Calculated properties

Within AM05, hexagonal SrNiO3 [P63/mmc] (+2.4% biaxial strain in the (11-20) plane, other dimensions held) (remark: doubtful) is found to have an electron effective mass of 1.33 m₀. Within BEEF-vdW, monoclinic silver(I) carbonate (+1.5% uniaxial deformation along [100]) (remark: doubtful) is found to have a hole eff. mass (directional harmonic avg.) of 1.271 m₀. Within HSE06, ScIn2AlN4 [I4/mmm] is found to have a theoretical energy gap of 2.03 eV. Fe3Co4Pt3 [P3m1] was studied in HSE06 (remark: doubtful: it includes the strain energy of another functional's geometry), where its formation energy equals -0.15 eV per atom. Within rev-vdW-DF2, Pb3CdSe4 [Amm2] (under 2 GPa pressure) is found to have an optical transition energy (median) of 2.522 eV. RaMgBiH [P3m1] was studied in r²SCAN, where its Debye temperature ΘD from the average sound velocity equals 198.0 K. CsMg4SbAs2 [P4/mmm] was studied in HSE06, where its ρ equals 3.595 g cm⁻³, its average nearest-neighbor distance equals 2.845 Å, its length of lattice vector a equals 4.559 Å, its unit-cell edge length c equals 11.15 Å and its average distance from the As site to its 4 nearest neighbors equals 2.633 Å. C14H24N2NiO15P4 [C2/c] (biaxially strained by +2% in the (001) plane, cell otherwise fixed) was studied in N12-SX, where its highest spin magnetic moment among all atomic sites equals 1.704 Bohr magnetons. Within r²SCAN, TaW4MoAs6 [P3m1] (uniaxial ε_[0001] = +1.6%, ε⊥ = 0) is found to have an average nearest-neighbor distance of 2.545 Å, a distance from tungsten to the closest atom in its first coordination shell of 2.528 Å and a longest center-to-vertex distance in the W coordination polyhedron of 2.589 Å. Within WC, Ta3W3Mo2 [Immm] (uniaxial ε_[001] = +2.4%, ε⊥ = 0) is found to have a theoretical energy gap of 0.00 eV. Ag4In3 [I4/mmm] was studied in SOGGA11 (remark: doubtful), where its density of states within about 0.2 eV of the Fermi energy equals 0.294 states/eV per atom. Within HSE06, Li2PbSnS2Se2 [P2] (P2 atomic arrangement with 44% mixed pairs) is found to have a volume of 24.0 Å³ per atom. Cu4Zn2SnGeSe8 [C2] (under 1.5 GPa pressure) was studied in r²SCAN, where its volume equals 22.0 Å³ per atom. Rb2AsGeH [P2_1/m] (keeping the Rb2AsSnH lattice) was studied in r²SCAN, where its bulk elastic modulus equals 12 GPa. Experiment gives ZrSiO4 (I41/amd) a volume of 10.90 Å³/atom (diffraction). ZrSiO4 [Cmmm] was studied in CHGNet 0.3.0 (machine-learned potential), where its volume equals 10.5 Å³ per atom. Within MACE-MPA-0 (machine-learned potential), HfSc3Zn8 [P3m1] is found to have a formation energy of -0.30 eV per atom.